PBEsol predicts that the (110) surface of Zr3Ti2Ag [P4/mmm] (8.7 Å film) has a surface energy per unit area of 1.7 J m-2.
HSE06 gives a neutral N vacancy (next to 2 Ge and 1 Si) in SnGe4SiN8 [I-4] (28-atom cell, from the pure elements) an E_form of 3.5 eV.
r2SCAN+D3(BJ)-ATM gives the PdAsO4 (110) surface [I41md] (4.6 Å slab) a DOS near EF (about ±0.2 eV) of 0.819 states/eV per atom.
r2SCAN+SOC gives the LaIr2B2C (100) surface [I4/mmm] (5.8 Å slab) a WF of 4.2 eV.
PBEsol+DMFT predicts that a (001)-oriented film of Pd2Ni (≈12-Å-thick layer, film plane {110} in the underlying cubic frame, outermost Pd exchanged for Pt) has a calculated band gap Eg of 0.0 eV.
PBEsol predicts that FeNiSe4 [P21/c] has a shortest interatomic contact of 2.332 Å.
PBEsol predicts that Cd_W in WP2 [C2/m] (1/12 substitution) has a substitutional energy of 3.6 eV.
SOGGA predicts that Cu_Fe in Fe2AlSi [P4/mmm] (1/16 substitution) (remark: doubtful: it includes the strain energy of another functional's geometry) has a substitutional energy of 0.8 eV.
r2SCAN gives the Mg3Pd (11-20) surface [P63/mmc] (6.9 Å slab) a calculated band gap Eg of 0.0 eV.
r2SCAN predicts that the BaAsF (001) surface [Cmcm] (4.3 Å slab) has a DOS near EF (about ±0.2 eV) of 1.011 states/eV per atom.
HSE06 gives the (100) surface of CdHg2SeTe2 [Cmc21] (13.5 Å film) a calculated band gap Eg of 1.4 eV.
PBEsol predicts that Co substituting for Ga in AgCd2GaS4 [Pmn21] (1 in 4) (remark: doubtful: the moment doesn't fit the electron count, so bands are partly filled on this k-mesh) has a calculated widest band gap in the vicinity of the Fermi level of 0.454 eV and a calculated E_LUMO − E_HOMO of 0.000 eV. Measurements on undoped AgCd2GaS4 (Pmn21) find a band gap of 2.28 eV (single crystal, 297 K, optical absorption edge).
PBEsol gives the CuSbS2 (110) surface [C2/c] (14.7 Å slab) a calculated band gap Eg of 0.2 eV. In experiments on CuSbS2 (Pnma), the optical gap is 1.4 eV (taken as an indirect edge, at an unstated temperature, by diffuse reflectance, on a powder).
HSE06 gives vanadium at the ruthenium position in marcasite-type RuN2 (1/8 substitution) a DOS near EF (about ±0.4 eV) of 0.240 states/eV per atom, a spin polarization near EF of 3.27 %, a net magnetic moment of the simulation cell (spin only) of 0.750 μ_B and a highest spin magnetic moment among all atomic sites of 1.018 μ_B.
r2SCAN+rVV10 predicts that the RuRhTe4 (010) surface [P21/c] (12.8 Å slab) has a WF of 4.6 eV.
r2SCAN predicts that Ge_Ga in MgGa2SiN4 [I-42m] (1/10 substitution) has an a-axis lattice constant of 4.553 Å, a c-axis lattice parameter of 8.521 Å, an average distance from the dopant site to its 4 nearest neighbors of 1.912 Å and a relative change in volume per atom of 0.861 %.
r2SCAN predicts that V_Sc^× (site 3 of 3) in YScN2 [C2] (supercell of 36 atoms) (remark: doubtful: the moment doesn't fit the electron count, so bands are partly filled on this k-mesh) has a net magnetic moment of the simulation cell (spin only) of 1.889 μ_B and a highest spin magnetic moment among all atomic sites of 0.356 μ_B.
PBEsol gives MgScS2 [R-3m] a DOS near EF (about ±0.2 eV) of 0.416 states/eV per atom, a Fermi-surface average of vF of 4.696 10⁵ m/s, a Voigt–Reuss–Hill shear modulus of 57.35 GPa, an E_Hill of 142.1 GPa, a C11 of 165.4 GPa and a C12 of 48.71 GPa.
PBEsol gives Pb_Al in TaCo2Al [Fm-3m] (1/8 substitution) a substitutional energy of 2.9 eV.
HSE06 predicts that In substituting for Cu in spinel GeCu2O4 [I41/amd] (1 in 8) (remark: doubtful: the moment doesn't fit the electron count, so bands are partly filled on this k-mesh) has a calculated widest band gap in the vicinity of the Fermi level of 2.835 eV, a calculated E_LUMO − E_HOMO of 0.000 eV, a net magnetic moment of the simulation cell (spin only) of 0.750 μ_B and a highest spin magnetic moment among all atomic sites of 0.770 μ_B.
rev-vdW-DF2 gives a 2D sheet of Ga2TeSe [P63mc] (2-layer stack) an orientationally averaged effective hole mass (harmonic average) of 0.205 m_e.
HSE06 predicts that Pb_In in Ni3In [P63/mmc] (1/6 substitution) has a DOS near EF (about ±0.4 eV) of 0.330 states/eV per atom, a spin polarization near EF of -26.30 % and a highest spin magnetic moment among all atomic sites of 0.737 μ_B.
r2SCAN predicts that a (110) film of Rh8Pt (about 11 Å thick ({100} on the underlying cubic axes), with Ir for the outermost Rh) has a WF of 5.7 eV.
rVV10 predicts that Bi substituting for Sn (site 1 of 2) in Sn2GeSSe5 [P3m1] (1 in 8) (remark: doubtful: it relaxed to a cell whose proportions differ from the given one's by over 8%) has a calculated E_LUMO − E_HOMO of 0.000 eV.
sX-LDA gives Al3As2Sb [Pmn21] a calculated direct band gap of 1.033 eV and an orientationally averaged effective hole mass (harmonic average) of 0.334 m_e.
r2SCAN predicts that Ti4Pd [I4/mmm] has an a-axis lattice constant of 3.093 Å, a c-axis lattice parameter of 17.21 Å, a crystal density of 6.010 g cm⁻³, an average nearest-neighbor distance of 2.754 Å and a shortest interatomic contact of 2.731 Å.
HISS predicts that the (010) surface of Cu2V2O7 [Fdd2] (15.2 Å film) (remark: not the ground state; doubtful: it includes the strain energy of another functional's geometry) has a surface energy per unit area of 0.5 J m-2.
HSE06 predicts that the RhPt2B (100) surface [Pmmn] (5.6 Å slab) (remark: doubtful: it includes the strain energy of another functional's geometry) has a surface energy per unit area of 1.9 J m-2.
rSCAN predicts that Fe substituting for Mg in MgAl2O4 [I41/amd] (1 in 4) has a calculated E_LUMO − E_HOMO of 0.571 eV.
HSE06 predicts that the YbNiAl (10-10) surface [P-62m] (5.7 Å slab) (remark: doubtful) has a DOS near EF (about ±0.2 eV) of 0.371 states/eV per atom.
PET-OMAD-S (machine-learned potential) gives Ba3Mo2O9 [R-3c] an average volume per atom of 14 Å^3/atom.
r2SCAN gives a neutral N vacancy (next to 2 Al, 3 In and 1 Sc) in Sc4In3AlN8 [Pm] (32-atom cell) an average outward relaxation of the first-neighbor shell around the defect of 0.046 Å and a largest displacement of a host atom of 0.177 Å.